crystal & symmetry & system & experiment & functional & remark & mean atomic volume [Å³/atom] \\
\hline
rhombohedral MgGeN2 & R-3m & - & - & r2SCAN & - & 9 \\
trigonal MoTiSiC3 & P3m1 & - & - & MS-PBEl & - & 12 \\
trigonal BaLaPd2P2 (barium lanthanum palladium phosphide) & P-3m1 & -3.6% biaxial strain in the (0001) plane & - & SG4 & - & 21 \\
Pb2Mg2SSe3 & P4mm & -1.5% biaxial strain in the (110) plane & - & HSE06 & - & 24 \\
tetragonal Zr-Co-Al compound ZrCo3Al2 & P4/mmm & - & - & r2SCAN & - & 13 \\
CoPt & P-3m1 & - & CoPt (P4/mmm): volume 13.34 Å³/atom (diffraction) & PET-OMat-S (machine-learned potential) & - & 14 \\
cubic Rb2InBiBr6 (rubidium indium bismuth bromide) & Fm-3m & - & - & r2SCAN & - & 41 \\
tetragonal Ba4Rh2Au2CN & I4/mmm & - & - & r2SCAN & - & 25 \\
rhombohedral LaFCl2 & R3m & at 2 GPa & - & r2SCAN+D3(BJ) & - & 22 \\
Ba2Ag4InSn3 & P-4m2 & - & - & PBEsol & - & 26 \\
orthorhombic Zr2TiGe6 (zirconium titanium germanide) & C222 & - & - & PBEsol & - & 17 \\
monoclinic ScInO3 (scandium indium oxide) & P2/m & - & - & GAM & - & 21 \\
tetragonal SrNiMnGe2 (strontium nickel manganese germanide) & I-4m2 & - & - & MACE-MPA-0 (machine-learned potential) & - & 19 \\
orthorhombic Sc-Hf-Ta-Co compound Sc3Hf2TaCo6 & Cmmm & - & - & HSE06 & - & 16 \\
tetragonal Cu-Co-Al compound Cu5CoAl4 & P4/mmm & - & - & PET-OMat-S (machine-learned potential) & - & 13 \\
tetragonal Li2MgSiS4 & I-4 & +1% biaxial strain in the (001) plane & - & PBEsol & - & 20 \\
tetragonal CS2 & P4_2/mnm & - & - & optPBE-vdW & - & 28 \\
tetragonal Y2Au5P2 (yttrium gold phosphide) & P4/mmm & - & - & r2SCAN+rVV10 & - & 19 \\
C3H5NS2 & P-1 & at 1.5 GPa & C3H5NS2 (P-1) at ambient pressure: volume 11.34 Å³/atom (120 K, diffraction) & rVV10 & - & 10 \\
tetragonal DyPtSb (dysprosium platinum antimonide) & I-4m2 & +2% uniaxial strain along [001] & - & PBEsol & - & 24 \\
tetragonal Co-Ni-Al compound Co2NiAl5 & I4mm & - & - & EAM (force field) & doubtful: it relaxed to a cell whose proportions differ from the given one's by over 8% & 12 \\
tetragonal Ba-Cu-Ag-In compound BaCuAg2In & I4mm & - & - & r2SCAN & - & 24 \\
triclinic C6H4F4Br2Bi2 & P-1 & - & - & r2SCAN+D3(BJ)-ATM & - & 18 \\
15R-SiC & - & +1.6% uniaxial strain along [1-100] & unstrained SiC (P3m1): volume 10.33 Å³/atom (diffraction) & MEAM (force field) & - & 10 \\